1. gamma-CuI: AM05 directionally averaged hole effective mass (harmonic mean) 0.400 m_0; vs experimental value: hole mass 1.4 m_e (γ)
2. Zn2CdSeTe2 in Cm, -1.2% biaxial strain in the (010) plane: PBE0@PBE calculated band gap Eg 2.33 eV
3. Co2Pt2PdNi in C2/m: PW91 (remark: doubtful: it includes the strain energy of another functional's geometry) E_f -0.04 eV per atom
4. NbMnP in Pnma: DFT-PBE electronic DOS in a window of about ±0.4 eV centered on the Fermi energy 0.814 states/eV per atom, spin polarization near EF -40.20 %, maximum atom-resolved spin moment 1.098 μB; vs experimental value: ordered moment 1.2 μB (orthorhombic Pnma, for Mn, earlier magnetic structure determination)
5. Mo2Ta2S7Se in P3m1: optB88-vdW (remark: doubtful: it includes the strain energy of another functional's geometry) E_f -1.06 eV per atom
6. ordered Mg0.5Zn0.5O in P3m1: PBEsol+U compression modulus 135 GPa
7. MnO2 in P42nm, +1% uniaxial strain along [110]: PBE+U magnetic moment per atom 0.00 μB per atom
8. InN in F-43m, -2% biaxial strain in the (001) plane: HSEsol calculated band gap Eg 0.47 eV; vs experimental value: unstrained InN (zincblende, F-43m): band gap 0.61 eV (direct)
9. Mg3Zn2O5 in R-3m, -1% uniaxial strain along [1-100]: DFT-PBEsol unit-cell parameter a 2.976 Å, c 36.71 Å, mass per unit volume 4.986 g/cm^3, mean NN distance 2.097 Å, minimum first-shell coordination distance d_min of O 2.085 Å, d_max from O to its first coordination shell 2.141 Å
10. Cd7S3Se2Te2 in Imm2, +0.5% biaxial strain in the (010) plane: PBE+D3(BJ) electron effective mass m* 0.07 m_0
11. Ta2N2PCl in Pc, -2% biaxial strain in the (010) plane: DFT-PBE unit-cell parameter a 5.891 Å, lattice constant b 5.397 Å, c 5.452 Å, mass per unit volume 8.942 g/cm^3, mean NN distance 2.216 Å, minimum first-shell coordination distance d_min of P 2.513 Å
12. ordered In0.6Ga0.4Sb0.6As0.4 in Imm2: DFT (LDA) calculated band gap Eg 0.00 eV
13. Hf3Ge2SiN8 in Pm: PET-OMat-S (machine-learned potential) (remark: without LO-TO splitting) highest phonon wavenumber at q = 0 (without LO–TO splitting) 911 1/cm
14. InCuGa2O4 in P-6m2: DFT-PBE volume 12.3 Å³ per atom
15. BAs in P63mc, on the lattice of BP: GFN1-xTB (tight binding) compression modulus 240 GPa; vs experimental value: unstrained BAs (cubic, F-43m): bulk modulus 148 GPa
16. HfSSe, atomically thin sheet: DFT-PBEsol min. optical phonon freq. at Γ (imag. as negative) 107.4 1/cm